Relaxed structures from a DFT study of AlN (P63mc) with Ge on 6.25% of the Al sites (3.0×10²¹ cm⁻³); periodic array of neutral dopants, at the undoped r2SCAN lattice

They can include metastable forms, forms that only their symmetry keeps from distorting, and reference structures, such as a clean host or a free molecule. Many lattices were held, and may come from another functional.

A doped cell (Al15GeN16, net moment 0.9 μB), relaxed in r2SCAN on the undoped crystal's lattice:
{"group": "P3m1", "cell": {"a": 6.214, "c": 9.958}, "sites": [["Al", "1b", "1/3", "2/3", 0.2491], ["Al", "1b", "1/3", "2/3", 0.7503], ["Al", "1c", "2/3", "1/3", 0.5029], ["Al", "3d", 0.1666, 0.3332, 0.9997], ["Al", "3d", 0.1674, 0.3349, 0.4982], ["Al", "3d", 0.3294, 0.1647, 0.7437], ["Al", "3d", 0.3318, 0.1659, 0.2544], ["Ge", "1c", "2/3", "1/3", 0.9961], ["N", "1b", "1/3", "2/3", 0.0578], ["N", "1b", "1/3", "2/3", 0.5602], ["N", "1c", "2/3", "1/3", 0.3105], ["N", "1c", "2/3", "1/3", 0.7812], ["N", "3d", 0.1659, 0.3317, 0.8089], ["N", "3d", 0.1682, 0.3364, 0.3095], ["N", "3d", 0.3219, 0.1609, 0.0649], ["N", "3d", 0.3289, 0.1644, 0.5545]]}

A doped cell (Al15GeN16), relaxed in r2SCAN on the undoped crystal's lattice:
{"group": "P3m1", "cell": {"a": 6.214, "c": 9.958}, "sites": [["Al", "1b", "1/3", "2/3", 0.2495], ["Al", "1b", "1/3", "2/3", 0.7499], ["Al", "1c", "2/3", "1/3", 0.4999], ["Al", "3d", 0.1664, 0.3328, 0.9992], ["Al", "3d", 0.1674, 0.3349, 0.4986], ["Al", "3d", 0.3299, 0.1649, 0.2524], ["Al", "3d", 0.3301, 0.1651, 0.7448], ["Ge", "1c", "2/3", "1/3", 0.9971], ["N", "1b", "1/3", "2/3", 0.0577], ["N", "1b", "1/3", "2/3", 0.5603], ["N", "1c", "2/3", "1/3", 0.308], ["N", "1c", "2/3", "1/3", 0.7921], ["N", "3d", 0.1661, 0.3322, 0.8085], ["N", "3d", 0.1682, 0.3363, 0.3098], ["N", "3d", 0.32, 0.16, 0.0627], ["N", "3d", 0.3309, 0.1655, 0.5556]]}
